First-principles data

| formula | symmetry | case | method | remark | calculated energy band gap [eV] | experimental value |
|---|---|---|---|---|---|---|
| Na7SbO6 | R3 | - | GW (G₀W₀@r²SCAN) | - | 4.2 | - |
| Ga5P4Sb | R3m | on the lattice of In5P4Sb | mBEEF | - | 0.0 | - |
| Zr3Ga | P63/mmc | - | MS1 | - | 0.0 | - |
| MgSiO3 | R32 | P = 2 GPa | DFT-HSE06 | - | 7.3 | MgSiO3 (enstatite, Pbca) at ambient pressure: band gap 8.8 eV (300 K, normal-incidence specular reflectance) |
| ordered GeS0.5Se0.25Te0.25 | Cm | P = 2 GPa | DFT-HSE06 | - | 0.4 | - |
| ordered ZnS0.25Se0.25Te0.5 | P-42m | - | evGW@r²SCAN | - | 2.3 | - |
| Mg2ZnO3 | Immm | - | DFT-r2SCAN | - | 3.6 | - |
| GaAl2N3 | I4/mmm | +1.6% biaxial strain in the (001) plane | DFT-HSE06 | - | 3.9 | GaAl2N3 (alloy, P63mc): band gap 4.87 eV (film, optical transmittance and reflectance) |
| SrIn2I4 | C2/m | -1.6% biaxial strain in the (010) plane | r²SCAN50 | - | 4.7 | - |
| Zr3Co4Ge4 | Immm | - | DFT-HSE06 | - | 0.0 | - |
| GaSb | R-3m | +1% uniaxial strain along [0001] | DFT-HSE06 | - | 0.5 | unstrained GaSb (phase not stated): band gap 0.7 eV (single crystal, 298 K, E0 transition, optical measurement) |
| ilmenite-type ZnGeO3 | - | - | r²SCANh | - | 4.1 | - |
| InGa2AlSb4 | Amm2 | - | DFT-HSE06 | - | 0.7 | - |
| Ba4As2HBr | R-3m | -1.5% biaxial strain in the (0001) plane | DSH | - | 2.5 | - |
| Cu2InAlOSe3 | P1 | - | r²SCAN+D3(BJ)-ATM | - | 0.2 | - |
| Pd3Rh | Pm-3m | - | DFT-HSE06 | - | 0.0 | - |
| Ag3PS4 | Pmn21 | ε_biax = +1% in the (001) plane | r²SCAN+D3(BJ)-ATM | - | 1.6 | unstrained Ag3PS4 (Pmn21): optical gap 2.43 eV (at room temperature, by diffuse reflectance) |
| ScAsO4 | P2/c | - | DFT-PBEsol | - | 2.6 | - |
| MgScNO | P4/mmm | -2.4% uniaxial strain along [001] | DFT-PBEsol | - | 0.8 | - |
| RuPt3 | Pm-3m | - | HISS+SOC | - | 0.0 | - |
| MnFePt4Ni4 | P2/m | - | DFT-HSE06 | not the ground state | 0.0 | - |
| MoTe2 | P63mc | - | DSH | - | 1.3 | MoTe2 (2H): band gap 1.0 eV (approximate value) |
| Ag2HfCl6 | R-3 | - | DFT-HSE06 | - | 4.5 | - |
| HgGa2S2Se2 | C2 | - | DFT-r2SCAN | - | 1.6 | - |
| RhCu2Al | F-43m | - | MS-PBEl | - | 0.0 | - |
| CaAg | Cmcm | - | DFT-HSE06 | - | 0.0 | - |
| Hf2Cd | I4/mmm | in the Hf2Sb lattice | DFT-HSE06 | - | 0.0 | - |
| CuAgCoBr4 | I-4 | +1.5% [110] uniaxial strain | DFT-HSE06 | - | 3.1 | - |
| Al3N2As | I-4m2 | - | DFT-r2SCAN | - | 0.0 | - |
| SrY2F8 | C2/m | - | LDA (VWN) | - | 6.9 | - |
| Ba2RhNbO6 | Fm-3m | - | DFT-r2SCAN | - | 1.4 | - |
| AgAlSeS | Cc | - | DFT-HSE06 | - | 2.7 | - |